DFT results

[PBE+D3(BJ)] Mo1 S4 Ta1 (Pm, #6): lattice parameter along the a axis = 5.612 Å, b-axis lattice constant = 3.234 Å, c = 6.170 Å, ρ = 6.311 g/cc, mean NN distance = 2.420 Å, angle β between the conventional lattice vectors a and c = 107.8 deg
[GGA-PBE] Co5 Pd2 (R-3m, #166), Ni_{Co} (site 1 of 3), 5% Ni-doped: lattice parameter along the a axis = 2.613 Å, c = 44.00 Å, mean dopant-site bond length (CN = 12) = 2.545 Å, change in cell volume per atom = -0.017 %
[GGA-PBEsol] Ga1 Mg1 Ru1 Zr1 (F-43m, #216), Ti_{Zr}, sublattice concentration 1/8: lattice parameter along the a axis = 6.402 Å, mean dopant-site bond length (CN = 8) = 2.665 Å, change in cell volume per atom = -1.201 %
[PBE+D3(BJ)] claudetite I (As2O3): lattice parameter along the a axis = 4.529 Å, b-axis lattice constant = 12.80 Å, c = 6.740 Å, ρ = 4.204 g/cc, mean NN distance = 1.820 Å, angle β between the conventional lattice vectors a and c = 126.9 deg; vs measured: a = 4.546, b = 13.001 Å (X-ray diffraction, on the paper's own axes), density = 4020 kg/m³, or 4.02 g/cm³ (monoclinic (claudetite II))
[GGA-PBEsol] C1 Hf4 N2 (I-4m2, #119): lattice parameter along the a axis = 4.519 Å, c = 9.117 Å
[DFT-LDA] As2 Se3, nanosheet: lattice parameter along the a axis = 3.689 Å, b-axis lattice constant = 9.245 Å, distance between the outermost atomic planes = 5.627 Å
[PBE+D3(BJ)] Mo2 Se8 Ta1 W1 (Pmm2, #25): lattice parameter along the a axis = 3.317 Å, b-axis lattice constant = 12.63 Å, c = 5.754 Å
[GGA-PBEsol] Cl1 Cu2 N2 Sc1 (P-6m2, #187): lattice parameter along the a axis = 3.173 Å, c = 8.642 Å
[GGA-PBE] Cd3 Hg2 Te5 (I-4m2, #119), As_{Te} (next to 4 Cd), 10% As-doped: lattice parameter along the a axis = 4.662 Å, c = 32.78 Å, mean dopant-site bond length (CN = 4) = 2.635 Å, change in cell volume per atom = -2.457 %
[GGA-PBE] Si6Ge5Sn (P3m1), Ga substituting for Si (site 4 of 6), 5.56% Ga: lattice parameter along the a axis = 4.019 Å, c = 19.77 Å, mean dopant-site bond length (CN = 4) = 2.474 Å, change in cell volume per atom = 0.283 %
[GGA-PBE] As2 Ba1 Co1 Fe1 (I-4m2, #119): lattice parameter along the a axis = 3.925 Å, c = 12.89 Å, ρ = 6.722 g/cc, mean NN distance = 2.545 Å, minimum atomic pair distance r_min = 2.330 Å
[r²SCAN] SnGe4Si7 (Cm): lattice parameter along the a axis = 20.59 Å, b-axis lattice constant = 3.960 Å, c = 6.870 Å, angle β between the conventional lattice vectors a and c = 109.5 deg
[GGA-PBE] ZnIn6GeN8 (P3m1): lattice parameter along the a axis = 6.996 Å, c = 5.656 Å
[r²SCAN] C4 Ge1 Si5 (Cm, #8), As_{C} (site 3 of 4), sublattice concentration 1/12: lattice parameter along the a axis = 10.98 Å, b-axis lattice constant = 3.242 Å, c = 8.093 Å, mean dopant-site bond length (CN = 4) = 2.291 Å, change in cell volume per atom = 5.111 %
[GGA-PBEsol] chalcopyrite NaPN2, Ge_{P}, sublattice concentration 1/8: lattice parameter along the a axis = 5.007 Å, c = 7.110 Å, mean dopant-site bond length (CN = 4) = 1.828 Å, change in cell volume per atom = 3.070 %
[GGA-PBEsol] Ge1 Pb1 S1 Te1 (R3m, #160): lattice parameter along the a axis = 4.158 Å, c = 20.82 Å
[GGA-PBE] Cd2 S3 Zn1 (I-4m2, #119): lattice parameter along the a axis = 4.052 Å, c = 17.43 Å, ρ = 4.485 g/cc, mean NN distance = 2.468 Å, minimum atomic pair distance r_min = 2.389 Å
[GGA-PBE] CaAl2Si2 (P-3m1), Fe substituting for Al, 1 in 12: lattice parameter along the a axis = 4.136 Å, c = 7.107 Å, mean dopant-site bond length (CN = 4) = 2.414 Å, change in cell volume per atom = -1.001 %
[GGA-PBEsol] Al1 Ga5 N5 P1 (R3, #146), Si_{Ga} (site 2 of 3), sublattice concentration 1/10: lattice parameter along the a axis = 5.687 Å, c = 16.04 Å, mean dopant-site bond length (CN = 4) = 1.883 Å, change in cell volume per atom = -0.060 %
[GGA-PBE] C2 Pb1 Si1 (P-4m2, #115): lattice parameter along the a axis = 3.387 Å, c = 4.907 Å
[GGA-PBEsol] Mo3InTe3 (P63/m): lattice parameter along the a axis = 9.285 Å, c = 4.562 Å, ρ = 7.658 g/cc, mean NN distance = 2.821 Å, minimum atomic pair distance r_min = 2.638 Å; vs measured: a = 9.342 Å
[GGA-PBEsol] Pt2Mo-type VNi2 (Immm): lattice parameter along the a axis = 2.502 Å, b-axis lattice constant = 3.523 Å, c = 7.520 Å, ρ = 8.435 g/cc, mean NN distance = 2.491 Å, minimum atomic pair distance r_min = 2.488 Å; vs measured: a = 2.559, b = 3.549, c = 7.641 Å (diffraction, on the paper's own axes)
[GGA-PBEsol] CaCdGeP2 (P63mc): lattice parameter along the a axis = 3.957 Å, c = 16.71 Å, ρ = 4.208 g/cc, mean NN distance = 2.570 Å, minimum atomic pair distance r_min = 2.509 Å
[GGA-PBE] Al1 In1 S3 (R32, #155), Ge_{In}, sublattice concentration 1/6: lattice parameter along the a axis = 6.364 Å, c = 17.07 Å, mean dopant-site bond length (CN = 6) = 2.589 Å, change in cell volume per atom = -0.803 %